Calculated properties

1. PbCdSe<sub>2</sub> in Cm, monoclinic: GGA-PBEsol formation energy -0.50 eV per atom
2. TaNbCo<sub>3</sub>Cu<sub>3</sub> in P-6m2, hexagonal, +1.2% biaxial strain in the (11-20) plane: r²SCAN strain normal to the (11-20) plane -1.099 %
3. Cd<sub>3</sub>ZnS<sub>2</sub>Se<sub>2</sub> in Pm, monoclinic, +1.5% uniaxial strain along [010]: GGA-PBE longest distance from Se to its first shell of neighbours 2.675 Å, mean transverse strain -0.493 %
4. alpha-cristobalite SiO<sub>2</sub> in P4<sub>1</sub>2<sub>1</sub>2, tetragonal: revPBE volume 14.1 Å³ per atom [observed: volume 14.11 Å³/atom (10 K, diffraction)]
5. Y2BiO2 in I4/mmm, +1.5% biaxial strain in the (001) plane, other dimensions held: GGA-PBE energy relative to the unstrained cell 5.230 meV/atom, mean in-plane stress, positive in tension 2.797 GPa
6. BeZnS2 in R3m, +3% biaxial strain in the (0001) plane, other dimensions held: GGA-PBEsol static dielectric constant 8.9
7. FeB-type YNi in Pnma, orthorhombic, +1.12% shear strain between [010] and [001]: GGA-PBEsol density of states within about 0.2 eV of the Fermi level 0.759 states/eV per atom
8. CdPbO<sub>2</sub> in P4mm, tetragonal, at 6 GPa: GLLB-SC mean electron effective mass 0.67 electron masses
9. Sb<sub>2</sub>SeTe<sub>2</sub> in R3m, rhombohedral, -0.8% biaxial strain in the (0001) plane: PBE+D4 volume 29.7 Å³ per atom [observed: unstrained Sb2SeTe2 (R-3m): volume 30.32 Å³/atom (302 K, diffraction)]
10. GaAl<sub>3</sub>N<sub>4</sub> in P3m1, trigonal, -1.6% uniaxial strain along [0001]: HSE06@PBE calculated band gap 4.85 eV [observed: Al0.75Ga0.25N (alloy, wurtzite, P63mc): band gap 5.25 eV (film, 300 K, deep-UV photoluminescence)]
11. K2SeOF4 in Cmcm: PBE0@PBE calculated smallest direct gap 7.674 eV
12. CsH<sub>2</sub>SbO<sub>4</sub> in P2<sub>1</sub>, monoclinic, -2.25% biaxial strain in the (001) plane: HSE06@PBE calculated smallest direct gap 4.609 eV
13. Sr<sub>2</sub>AlTaO<sub>6</sub> in R-3, rhombohedral: SevenNet-l3i5 (machine-learned potential) formation energy -3.07 eV per atom
14. AgAuSn<sub>8</sub> in C222, orthorhombic: PW91 volume 26.9 Å³ per atom
15. MnSb<sub>2</sub>F<sub>12</sub>, two-dimensional structure: r²SCAN largest spin moment on one atom 4.256 μB
16. PtS<sub>2</sub> in P-3m1, trigonal: rev-vdW-DF2 lowest optical phonon at the zone centre (negative if imaginary) 295.1 cm⁻¹
17. SnSi<sub>7</sub>Ge<sub>8</sub> in Cm, monoclinic, +2.4% biaxial strain in the (100) plane: GFN1-xTB (tight binding) volume 24.4 Å³ per atom
18. CoAl in P-6m2, hexagonal: GGA-PBEsol net magnetic moment 0.29 μB per atom
19. SnVS<sub>4</sub> in P-3m1, trigonal: GGA-PBE density of states within about 0.4 eV of the Fermi level 0.395 states/eV per atom, spin polarisation near the Fermi level -22.36 %, largest spin moment on one atom 0.719 μB
20. AlPS<sub>4</sub> in I-4, tetragonal: TPSS formation energy -0.58 eV per atom
21. fcc In: DFT-LDA (remark: doubtful) mean Fermi velocity 14.60 10⁵ m/s
22. K<sub>2</sub>TaAsO<sub>6</sub> in Fm-3m, cubic: GGA-PBE lowest optical phonon at the zone centre (negative if imaginary) 172.8 cm⁻¹
23. AuBr in P42/ncm: HSE calculated smallest direct gap 2.209 eV
24. Ag<sub>6</sub>O<sub>2</sub>ClBr in P4/mmm, tetragonal: GGA-PBE (remark: doubtful) density of states within about 0.2 eV of the Fermi level 0.149 states/eV per atom